First-principles data

Within PBE0@PBE, rhombohedral AlB5N6 (R32) (biaxially strained by +2% in the (0001) plane, cell otherwise fixed) is found to have a computed direct gap Eg,dir of 5.787 eV. orthorhombic Ga2S2Se (Imm2) was studied in DFT (PBE), where its computed direct gap Eg,dir equals 0.626 eV. Within HSE03, tetragonal PbSnZr2O6 (P4/mmm) is found to have a computed direct gap Eg,dir of 2.818 eV. ScAlN2 (P3m1) (on the lattice of GaAlN2) was studied in r²SCANh+SOC, where its computed direct gap Eg,dir equals 4.177 eV. Within HSE06@PBE, trigonal CdZn2S3 (P3m1) is found to have a computed direct gap Eg,dir of 2.553 eV. Within DFT-LDA, orthorhombic CsCdClI2 (Pmmm) ((010) plane strained biaxially by -1%) is found to have a computed direct gap Eg,dir of 1.497 eV. M'-type YTaO4 ((010) plane strained biaxially by -1%) was studied in HSE06@PBE, where its computed direct gap Eg,dir equals 6.359 eV. When unstrained YTaO4 (C2/c) is measured, the optical gap is 5.0 eV (single crystal, absorption edge from Tauc plots of polarized transmittance). Within HSE06@PBE, trigonal SnGe3C4 (P3m1) is found to have a computed direct gap Eg,dir of 3.158 eV. rhombohedral GeSi3 (R3m) ((0001) plane strained biaxially by +2%) was studied in GW (G₀W₀@PBE), where its computed direct gap Eg,dir equals 1.200 eV. Within DFT (PBE), orthorhombic KAsO2 (Pbcm) (biaxially strained by +2% in the (100) plane, cell otherwise fixed) is found to have a computed direct gap Eg,dir of 3.909 eV. Zr3Si3N8 (P-6) (-1.6% biaxial strain in the (0001) plane) was studied in vdW-DF-cx, where its computed direct gap Eg,dir equals 2.020 eV. Within PBE+D3(BJ), trigonal InAlN2 (P3m1) (uniaxial strain ∥ [0001]: -1.5%) is found to have a computed direct gap Eg,dir of 0.729 eV. In the lab, Al0.5In0.5N (alloy, wurtzite, P63mc) shows an optical gap of 2.56 eV (film, sputtered on sapphire, degenerate n-type 10^20-10^21 cm-3, Burstein-Moss shifted). Within B3LYP, CdZnO2 (R3m) (+2% uniaxial strain along [0001]) is found to have a computed direct gap Eg,dir of 1.655 eV. Within HSE06@PBE, Sn2PF (Pmn21) is found to have a computed direct gap Eg,dir of 1.320 eV. rhombohedral LiCoOSe (R3m) (at 6 gigapascals) was studied in HSEsol, where its computed direct gap Eg,dir equals 3.162 eV. hexagonal BaS (P63/mmc) (optimized from the NiAs prototype) was studied in HSE06 hybrid DFT, where its computed direct gap Eg,dir equals 3.272 eV. Measurements on BaS (NaCl type, Fm-3m) find a smallest direct gap of 3.94 eV (single crystal, 2 K, direct gap at X point).